Simulation summary

With rVV10, we obtain for monoclinic Bi3SbTe4Br4 in Cm a directionally averaged hole effective mass (harmonic mean) of 0.911 m0, a shear modulus (VRH average) of 8.82 GPa, a Young's modulus E in the Hill approximation of 23.21 GPa, a maximum zone-centre vibrational frequency of the computational cell of 156.6 cm^-1, a mixing enthalpy with respect to P21/m SbTeBr and P21/m BiTeBr of -0.582 meV/atom and a Poisson's ratio (Voigt–Reuss–Hill average) of 0.315.

Calculations on BaScGa in P4/nmm with HSE yield a lowest optical phonon frequency at Γ (imaginary shown as negative) of 64.59 cm^-1.

With PET-MAD-S 1.6 (machine-learned potential), we obtain for orthorhombic Nb-Co-Mo compound NbCoMo4 in Cmm2 (under biaxial strain of +2.4% in the (001) plane) a lowest optical phonon frequency at Γ (imaginary shown as negative) of 52.23 cm^-1.

Calculations on Sc5In in P-62m with GGA-PBEsol yield a cell volume per atom of 22.9 Å3/atom.

With DD-r²SCANH, we obtain for monoclinic potassium sodium zinc oxide (KNaZnO2) in C2/c a theoretical direct band gap of 5.049 eV.

Calculations on monoclinic Cu2CoSiS4 in Pc with r²SCAN (remark: not the ground state) yield a net magnetic moment μ of 0.38 μB/atom.

Calculations on orthorhombic cesium calcium sulfide (Cs2CaS2) in Ibam with HSE yield a maximum zone-centre vibrational frequency of the computational cell of 302.9 cm^-1.

Calculations on 4H-zinc sulphide (-1% [0001] uniaxial strain) with BEEF-vdW yield a ΔE vs. the undeformed cell of 0.813 meV/atom and a uniaxial tensile stress (negative in compression) of -1.146 GPa.

Calculations on trigonal nickel aluminum germanide (Ni2Al2Ge) in P-3m1 with MACE-MPA-0 (machine-learned potential) yield a cell volume per atom of 13.8 Å3/atom.

Measurements on VZn3 (Pm-3m) find a volume of 14.24 Å³/atom (diffraction). Calculations on cubic V-Zn compound VZn3 in Pm-3m with LDA yield a cell volume per atom of 12.8 Å3/atom.

With r²SCAN+SOC, we obtain for tetragonal Rh-Pt-In compound Rh2PtIn in P4/mmm a cell volume per atom of 15.4 Å3/atom.

With r²SCAN, we obtain for tetragonal Ba2MgS2Br2 in I4/mmm (under biaxial strain of +2% in the (100) plane) a lowest optical phonon frequency at Γ (imaginary shown as negative) of 48.06 cm^-1, an average high-frequency dielectric constant of 3.897 and a directionally averaged long-wavelength refractive index of 1.974.

With LDA, we obtain for Na2LiInBr2Cl4 in P1 a conduction-band effective mass of 0.68 m0.

Calculations on tetragonal Mn-Co-In-Ga compound MnCo2InGa2 in I4/mmm with SevenNet-l3i5 (machine-learned potential) yield a bulk elastic modulus of 99 GPa.

Measurements on Al0.8In0.2N (alloy, P63mc) find a band gap of 4.44 eV (film, in the basal plane, 300 K, spectroscopic ellipsometry). Calculations on rhombohedral indium aluminum nitride (InAl4N5) in R-3m with GGA-PBEsol yield a theoretical bandgap energy of 2.85 eV.

Calculations on Ti2SiO6 in P-31m with HSE06+BSE yield a lowest direct exciton binding energy of 0.568 eV, an excitation energy of the lowest-lying bright excitonic state of 3.305 eV and a n at 589 nm including e–h interaction of 2.647.